Formula & Symmetry & System & Method & Remark & Result & experimental value \\
\hline
KFeO3 & R-3 & - & GGA-PBEsol & - & largest spin moment on one atom 2.103 μB & - \\
trirutile Ta$_{2}$VO$_{6}$ & - & - & PBEsol+SOC & not the ground state & largest spin moment on one atom 2.305 μB; largest orbital moment on one atom, in size 0.055 μB & - \\
cupric chloride & No. 14 & - & r²SCAN & - & largest spin moment on one atom 0.574 μB & CuCl2 (monoclinic layered, C2/m): ordered moment = 0.5 μB (for Cu, 2 K, neutron powder diffraction) \\
Th3P4-type U$_{3}$Sb$_{4}$ & - & +1.6% biaxial strain parallel to (111) & r²SCAN & - & largest spin moment on one atom 2.251 μB & unstrained U3Sb4 (Th3P4 type, I-43d): ordered moment = 2.36 μB (for U, U5-6 sites, net moment along [001]) \\